Compound, Space group, System, observed, Method, Remark, Result
CuGa5Te8, #111, -, -, PET-OMat-S+D3(BJ) (machine-learned potential), -, heat of formation -0.26 eV/atom
Cr2VTe4, C2/m, -, -, PBEsol, -, magnetic moment per atom 1.07 μ_B/atom
La2TaNbO8, #5, on the lattice of Y2TaNbO8, -, B3LYP, -, calculated lowest direct bandgap 5.833 eV
HfWO5, #6, +4.5% biaxial strain in the (100) plane, -, PBE, doubtful, density of states within about 0.2 eV of the Fermi energy 0.120 states/eV per atom
Ca2PI, R-3m, +1.2% uniaxial strain along [11-20], -, CHGNet 0.3.0 (machine-learned potential), -, strain energy 0.435 meV/atom; applied uniaxial stress (σ > 0 for tension) 0.390 GPa
SnGeSeTe, #38, -1.5% biaxial strain in the (001) plane, -, PBEsol, -, distance from selenium to the furthest atom in its first coordination sphere 3.138 Å; ε⊥ (normal to the (001) plane) 0.058 %
rock-salt GeSe, #225, at 6 GPa, GeSe (Pnma) at ambient pressure: volume = 22.57 Å³/atom (diffraction), PBEsol, -, atomic volume 19.9 Å3/atom
ZnPbO2, #99, -2% uniaxial strain along [100], -, rev-vdW-DF2, doubtful, hole eff. mass (directional harmonic avg.) 0.711 mₑ